First-principles data

## tetragonal Mo$_5$W$_2$Ta in P4$_2$/mmc
PET-OMat-S (machine-learned potential) results
bulk modulus: 256 GPa

## ZnAl2SnN4 in Pm, +1% biaxial strain in the (001) plane
PET-MAD-S 1.6 (machine-learned potential) results
energy relative to the unstrained structure: 2.604 meV atom⁻¹
average in-plane normal stress (+ tensile, − compressive): 3.476 GPa

## hexagonal Zn$_3$N$_2$ in P6$_3$/mmc
HSE06 results
theoretical energy band gap: 0.5 eV
experiment: Zn3N2 (cubic anti-bixbyite, Ia-3): optical gap 1.32 eV (film, optical transmittance and reflectance)

## tetragonal CuWBa$_2$O$_6$ in I4/mmm
PBEsol results
DOS within ~0.2 eV of E$_F$: 0.139 states/eV per atom
spin polarisation near the Fermi level: -16.69 %
max. atomic spin moment m$_s$: 0.549 Bohr magnetons